Computed values

When a neutral Na vacancy (VNa) (site 3 of 3) in Na14Mn2O9 (P-3) (25-atom simulation cell, with respect to the elemental phases) is calculated with SCAN (remark: doubtful: it includes the strain energy of another functional's geometry), the formation energy E_f is 1.0 eV. When Hf3ZrC2Si2 (Pm) is calculated with PBE, the average DOS within approximately ±0.4 eV of the Fermi level is 0.275 states/eV per atom. When a 2D sheet of ordered AlTe0.5Se0.5 (R3m) (1-layer) is calculated with PBEsol+D3(BJ) (remark: doubtful: it includes the strain energy of another functional's geometry), the heat of formation is -0.3 eV/atom. When a substitutional Ge impurity at the In site (GeIn) (site 2 of 2) in a sheet of InGa2Se3 (dopant: Ge, 25%) is calculated with PBEsol (remark: doubtful), the vacuum work function is 4.1 eV. When MoReS2Se2 (Cm) is calculated with PBE+D3(BJ), the heat of formation is -0.6 eV/atom. We ran LDA on γ-copper(I) chloride and found that its cell volume per atom is 18 Å^3/atom. Experiment gives it a volume of 19.90 Å³/atom (diffraction). When a ferroelectric lithium niobate(11-20) slab (thickness t = 7.7 Å) is calculated with PBEsol, the calculated direct gap Eg,dir is 2.678 eV. As measured, bulk LiNbO3 (R3c) has a smallest direct gap of 4.12 eV (optical absorption). We ran PBE0@PBE on an ordered Cd0.5Zn0.5Te(11-20) slab (P3m1) (thickness t = 6.6 Å) and found that its EA is 3.0 eV. We ran r2SCAN on a thin (0001)-oriented layer of Mn3Ir (thickness ≈ 8 Å, Mg substituted for the outermost Mn) and found that its average DOS within approximately ±0.2 eV of the Fermi level is 0.793 states/eV per atom. When a NbW2(100) slab (Fmmm) (thickness t = 8.0 Å) is calculated with PBEsol (remark: doubtful: it includes the strain energy of another functional's geometry), the γ_surf is 3.9 J/m². We ran PBEsol on a substitutional Tl impurity at the Mg site (TlMg) in ordered KMg0.5Zn0.5F3 (Fm-3m) (dopant: Tl, 14.3%) and found that its total spin magnetic moment of the cell is 1 μ_B and its maximum spin magnetic moment on a single atom is 0.181 μ_B. When HfNb2VO8 (P2/m) is calculated with r2SCAN, the net magnetization is 0.3 μB per atom. We ran PBEsol on a TaSi2C3(11-20) slab (P3m1) (thickness t = 6.3 Å) and found that its γ_surf is 2.2 J/m². We ran LDA on a 2D sheet of Hf2ZrSSe5 (Cm) (1-layer) and found that its calculated direct gap Eg,dir is 0.684 eV. We ran r2SCAN on a neutral Si vacancy in SiGe3 (P-4m2) (32-atom cell, Si-rich) and found that its formation energy E_f is 3.2 eV. When a Nb2CTe(100) slab (Imm2) (thickness t = 9.6 Å) is calculated with PET-OMAD-S (machine-learned potential), the γ_surf is 1.0 J/m². We ran r2SCAN on Co6PdPtSi8 (R3) (remark: doubtful: it includes the strain energy of another functional's geometry) and found that its enthalpy of mixing ΔH_mix from the R3 end members Co3PdSi4 and Co3PtSi4 is -0.537 meV per atom. We ran PBEsol on a substitutional Sc impurity at the Ca site (ScCa) in cotunnite-type calcium hydride (Pnma) (1-in-8 replacement) and found that its calculated widest gap in the density of states around EF is 2.553 eV and its calculated electronic gap between occupied and empty levels is 0.000 eV. When ordered Sn0.5Si0.5HfO4 (P-1) is calculated with PBE, the heat of formation is -2.7 eV/atom. We ran PBE on Ni2GeSi (P21/m) and found that its cell volume per atom is 13 Å^3/atom. We ran r2SCAN on CsTlSnF6 (P3m1) (remark: doubtful: it includes the strain energy of another functional's geometry) and found that its enthalpy of mixing ΔH_mix from the P-3m1 end members Tl2SnF6 and Cs2SnF6 is 12.85 meV per atom. We ran MACE-MPA-0 (machine-learned potential) on Ag2Al2SeS3 (C2) and found that its bulk elastic modulus is 56 GPa. When a LaAgO2(11-20) slab (R-3m) (thickness t = 3.8 Å) is calculated with HSE06@PBE, the calculated direct gap Eg,dir is 4.181 eV. When a neutral Si-on-Al antisite defect (SiAl) (6-fold site) in sillimanite (Al2SiO5) (32-atom simulation cell, with respect to the elemental phases) is calculated with PBEsol, the formation energy E_f is 4.7 eV. We ran PBEsol on a neutral Sn vacancy (VSn) in rutile tin dioxide (biaxially strained by +2% in the (001) plane, cell of 24 atoms) and found that its total spin magnetic moment of the cell is 3.982 μ_B and its maximum spin magnetic moment on a single atom is 0.532 μ_B. We ran optB88-vdW on a 2D sheet of Mo3SSe5 (Cm) (1-layer) (remark: doubtful: it includes the strain energy of another functional's geometry) and found that its heat of formation is -0.6 eV/atom. We ran PET-OMat-S (machine-learned potential) on tetragonal thallium monoselenide (I4/mcm) and found that its heat of formation is -0.3 eV/atom. When TlSe (I4/mcm) is measured, the formation enthalpy is -61 kJ/mol (α, 298.15 K, electrochemical cell). When HfZrN (Pmn21) is calculated with PET-OMAD-S (machine-learned potential), the bulk elastic modulus is 168 GPa. We ran PBE on a thin (010)-oriented layer of NbMn (approximately 11 Å thick, {110} in cubic notation, with iron replacing the outermost manganese) and found that its average nearest-neighbor distance is 2.562 Å, its vertical height h between the lowest and highest atoms is 9.201 Å and its nearest-neighbor distance between a substituted site and the rest of the film is 2.506 Å. We ran HSE06@PBE on CuPt-ordered In0.5Al0.5P and found that its calculated direct gap Eg,dir is 2.173 eV. Experimentally, In0.5Al0.5P (alloy, F-43m) has a smallest direct gap of 2.69 eV (film, 5 K). We ran PET-OMat-S (machine-learned potential) on LiPSe2 (C2/m) and found that its cell volume per atom is 22 Å^3/atom. When ordered Cd0.5Zn0.5Se0.5Te0.5 (R3m) is calculated with PBE, the a-axis lattice constant is 4.379 Å, the lattice parameter c is 21.41 Å, the D_calc is 5.384 g cm⁻³, the average nearest-neighbor distance is 2.583 Å and the shortest nearest-neighbor distance is 2.481 Å.